Calculated properties

TiP2 (No. 191); DFT (PBEsol); volume: 14.0 A^3/atom
W3Re2 (No. 166); DFT (PBEsol); volume: 15.3 A^3/atom
LiBSiO4 (No. 82); DFT (PBEsol); volume: 9.5 A^3/atom; vs measured: volume 9.29 Å³/atom (diffraction)
IrCuIn2 (P4/mmm); DFT (r2SCAN); volume: 16.8 A^3/atom
ordered Cd0.5Zn0.5S (No. 115); DFT (PBEsol); volume: 21.9 A^3/atom
Pb2MgWO6 (Fm-3m); MACE-MPA-0 (machine-learned potential); volume: 13.2 A^3/atom; vs measured: Pb2MgWO6 (Pnma): volume 12.88 Å³/atom (diffraction)
InAl2P2As (No. 119), -1.5% biaxial strain parallel to (001); PET-OMAD-S (machine-learned potential); volume: 22.5 A^3/atom
La2Bi (No. 139); DFT (r2SCAN); volume: 34.3 A^3/atom
wurtzite BP, at 1.5 gigapascals; DFT (LDA); volume: 11.2 A^3/atom; vs measured: BP (F-43m) at ambient pressure: volume 11.77 Å³/atom (diffraction)
AlBNAs (No. 160), +0.8% biaxial strain parallel to (10-10); PET-OMAD-S (machine-learned potential); volume: 12.5 A^3/atom
zinc-blende CdTe (F-43m), +2.4% biaxial strain in the (001) plane; Stillinger-Weber (force field); volume: 34.8 A^3/atom; vs measured: unstrained CdTe (F-43m): volume 34.01 Å³/atom (diffraction)
NiRuAl2 (No. 123); PET-OMat-S (machine-learned potential); volume: 12.9 A^3/atom